Within PET-OMAD-S+D3(BJ) (machine-learned potential), tin platinum sulfide (SnPtS$_{4}$) (space group P3m1, No. 156) (remark: doubtful: it relaxed to a cell whose proportions differ from the given one's by over 8%) is found to have a formation energy of -0.55 eV per atom. NdSBr (space group P4/nmm) was studied in SevenNet-0 (machine-learned potential), where its elastic constant C11 equals 76.80 GPa, its elastic constant C12 equals 45.22 GPa, its elastic constant C13 equals 47.45 GPa, its elastic constant C33 equals 155.7 GPa and its elastic constant C44 equals -29.40 GPa. Zr2TiNi2Si3 (space group Cmc21) was studied in optPBE-vdW (remark: doubtful: it includes the strain energy of another functional's geometry), where its formation energy equals -0.81 eV per atom. the Rh-Pt-Ni compound Rh$_{3}$Pt$_{2}$Ni (space group C2/m, No. 12) was studied in r2SCAN, where its net magnetic moment equals 0.55 μB per atom. Within HSE06, palladium chromium selenide (PdCrSe$_{4}$) (space group P2/m, No. 10) (AFM stacking of FM (010) layers) is found to have a theoretical band gap of 0.00 eV. Within PET-OMat-S (machine-learned potential), Ru6Ga5Sn (space group Cmmm) is found to have a volume of 14.4 Å³ per atom. calcium lead telluride (CaPb$_{2}$Te$_{3}$) (space group Immm, No. 71) was studied in BLYP, where its hole mass (harmonic mean over directions) equals 0.178 m_e. Within PET-OMat-S (machine-learned potential), the Au-Cd compound Au$_{3}$Cd$_{4}$ (space group Immm, No. 71) is found to have a shear modulus (Hill average) of 11.04 GPa, a Young's modulus (Hill average) of 31.59 GPa, a Poisson's ratio (Hill average) of 0.431, a longitudinal speed of sound in a polycrystal of 2.719 km/s, a transverse speed of sound in a polycrystal of 0.945 km/s and an elastic Debye temperature of 117.9 K. Ir$_{2}$BC$_{3}$ (space group Fmm2, No. 42) was studied in HSE12s, where its volume equals 8.8 Å³ per atom. rock-salt YN (+1.6% isotropic strain within the (110) plane) was studied in SOGGA, where its volume equals 14.6 Å³ per atom. When unstrained YN (Fm-3m) is measured, the volume is 14.65 Å³/atom (diffraction). Within MS2, Sn$_{2}$Ge$_{6}$Se$_{6}$TeS (space group Imm2, No. 44) (remark: doubtful: it includes the strain energy of another functional's geometry) is found to have a formation energy of -0.20 eV per atom. Within LDA, C3H5NTe2 (space group P-1) is found to have a volume of 13.5 Å³ per atom.